Computed values

Experiment gives SrPbO3 (Pnma) a band gap of 1.76 eV (optical). With WC, we obtain for SrPbO3 (space group I4/mcm) a calculated min. direct gap of 0.191 eV.
Calculations on ZrSi5Ge5C (space group Cm) with LDA yield a near-Fermi-level density of states (DOS, window half-width ≈ 0.4 eV) of 0.133 states/eV per atom.
With PBEsol, we obtain for PdPtGeSi (space group #6) an enthalpy of formation of -0.60 eV/atom.
With PBE+D3(BJ), we obtain for ScSbSe2Te (space group #160) a mh* (harmonic average over directions) of 0.780 m₀, a shear modulus (VRH average) of 22.35 GPa, a VRH Young's modulus of 55.96 GPa, an elastic modulus C11 of 82.71 GPa and an elastic modulus C12 of 26.92 GPa.
Calculations on FeB-type PtY (uniaxial strain ∥ [001]: -1.2%) with r2SCAN yield a cell length a of 7.087 angstrom, a lattice constant b of 4.522 angstrom, a c-axis lattice parameter of 5.497 angstrom, a mass density of 10.71 g/cm³, a mean nearest-neighbor separation of 2.860 angstrom and a shortest Pt–neighbor distance in the first coordination shell of 2.860 angstrom.
Experiment gives Fe0.8Ni0.2 (alloy) a saturation moment per atom of 2.22 μB. With r2SCAN, we obtain for NiFe4 (space group #12) a total magnetic moment per atom of 2.34 μB per atom.
With PET-OMAD-S+D3(BJ) (machine-learned potential), we obtain for MgZnO2 (space group P3m1) (+2% uniaxial strain along [0001]) a volume of 11.7 Å3/atom.
With PET-MAD-S 1.6 (machine-learned potential), we obtain for ScGaAl2S6 (space group R3) a K0 of 94 GPa.
Calculations on PbSrGe2O6 (space group #123) (uniaxial strain ∥ [001]: +1.5%) with PBEsol yield a calculated band gap Eg of 0.00 eV.
Calculations on ordered Mg0.6Zn0.4O (space group #166) with PBE yield an elastic modulus C13 of 80.04 GPa, an elastic modulus C33 of 309.1 GPa and an elastic modulus C44 of 70.65 GPa.
With PET-OMat-S (machine-learned potential), we obtain for NiCoPI (space group #156) (remark: without LO-TO splitting) a maximum zone-center phonon frequency (no LO-TO splitting) of 398 cm^-1.
With PBEsol, we obtain for CrCdS2 (space group #160) (using the CdCrSe2 cell parameters) a near-Fermi-level density of states (DOS, window half-width ≈ 0.2 eV) of 0.629 states/eV per atom, a mean carrier speed at the Fermi energy of 2.315 10⁵ m/s, a near-EF spin polarization of 100 % and a largest local magnetic moment (spin contribution) of 3.619 Bohr magnetons.
Calculations on Cd2SnCaSe4 (space group #12) (at 12 GPa) with PET-OMAD-S (machine-learned potential) yield a volume of 20.8 Å3/atom.
Calculations on PtPdGe (space group #38) with LAK yield a near-Fermi-level density of states (DOS, window half-width ≈ 0.2 eV) of 0.223 states/eV per atom.
In the lab, GaN (P63mc) shows a volume of 11.52 Å³/atom (diffraction). With LDA, we obtain for zinc-blende gallium nitride (space group #216) a volume of 11.2 Å3/atom.
Calculations on V2MoS6 (space group P42/mnm) (at 10 GPa) with PBEsol yield a volume of 16.0 Å3/atom.
With r2SCAN, we obtain for Ti2CN (space group C2/m) an enthalpy of formation of -1.55 eV/atom.
Experimentally, ScAlO3 (Pnma) has a volume of 9.30 Å³/atom (293 K, diffraction). Calculations on scandium aluminate (ScAlO3) (space group #155) (ordered, space group R32, 88% unlike pairs) with PBEsol yield a volume of 10.0 Å3/atom.
With LDA, we obtain for VP2 (space group P6/mmm) a calculated band gap Eg of 0.00 eV.
With PBEsol, we obtain for TaSi5Ge6 (space group #115) a volume of 21.8 Å3/atom.
With PBEsol, we obtain for a nanosheet of HfSeO (under an in-plane biaxial strain of +2%) a mean nearest-neighbor separation of 2.314 angstrom, a vertical distance between the top and bottom atoms of 2.477 angstrom, a shortest Hf–neighbor distance in the first coordination shell of 2.151 angstrom and a distance from Hf to its farthest first-shell neighbor of 2.151 angstrom.
With PBEsol, we obtain for ordered Sn0.5Ge0.25Si0.25 (space group #160) a volume of 28.2 Å3/atom.
Calculations on W4S7Se (space group P3m1) with LDA yield a mh* (harmonic average over directions) of 0.813 m₀.
With MACE-MPA-0 (machine-learned potential), we obtain for PbRuSr2O6 (space group #123) an elastic modulus C44 of 51.46 GPa.
With PBE, we obtain for indium bismuthide (InBi) (space group #129) (ε = +2.4% along [001], all other strain components zero) (remark: doubtful) a mean carrier speed at the Fermi energy of 6.435 10⁵ m/s.
Calculations on Al3As2Sb (space group Imm2) (+3.38% shear strain between [100] and [001]) with LDA yield a mh* (harmonic average over directions) of 0.195 m₀.
With GLLB-SC, we obtain for PbSi9 (space group #82) (applied [110]–[001] shear of +1.8%) (remark: doubtful) an electron effective mass m* of 0.27 m₀.
With MS2, we obtain for Pd4Au3Ag2In3 (space group P-3m1) (remark: doubtful: it includes the strain energy of another functional's geometry) an enthalpy of formation of -0.32 eV/atom.
Calculations on ordered W0.5Mo0.5S2 (space group #187) with PBE+D3(BJ) yield a total (electronic + ionic) dielectric constant of 12.3.
Calculations on Pb4InTe5 (space group #139) (uniaxial strain ∥ [100]: -3%) with vdW-DF-cx (remark: doubtful: the k-mesh, or the interpolation on it, may be too coarse) yield a near-Fermi-level density of states (DOS, window half-width ≈ 0.2 eV) of 0.167 states/eV per atom.
With PBE, we obtain for AlB2-type chromium diboride (at 8 GPa) a total magnetic moment per atom of 0.31 μB per atom.
With PBE, we obtain for Cd2Zn3S3Se2 (space group R3m) a volume of 23.8 Å3/atom.